{"formula": "In3Al4P6As", "sg": "#160", "xc": "HSE06 hybrid DFT", "calculated band-gap energy [eV]": 1.88}
{"formula": "SbS", "sg": "#164", "case": "+0.75% shear strain between [11-20] and [0001]", "xc": "vdW-DF-C09", "calculated band-gap energy [eV]": 0.00}
{"formula": "Li2GeSe2Te", "sg": "#44", "case": "+3% biaxial strain in the (001) plane", "xc": "AM05", "calculated band-gap energy [eV]": 0.88}
{"formula": "Na2YBiO4", "sg": "#10", "xc": "rev-vdW-DF2", "calculated band-gap energy [eV]": 2.24}
{"formula": "HgSnSe", "sg": "#156", "xc": "HSE06 hybrid DFT", "calculated band-gap energy [eV]": 0.00}
{"formula": "K2SrSnS4", "sg": "#121", "case": "-1.5% biaxial strain in the (001) plane", "xc": "HLE16", "calculated band-gap energy [eV]": 3.03}
{"formula": "SnSi7", "sg": "#38", "case": "+2.25% uniaxial strain along [001], other dimensions held", "xc": "r2SCAN meta-GGA", "calculated band-gap energy [eV]": 0.31}
{"formula": "SrNi2As2", "sg": "I4/mmm", "xc": "optB88-vdW", "calculated band-gap energy [eV]": 0.00, "experimental value": "band gap = 0 eV (a metal, no gap)"}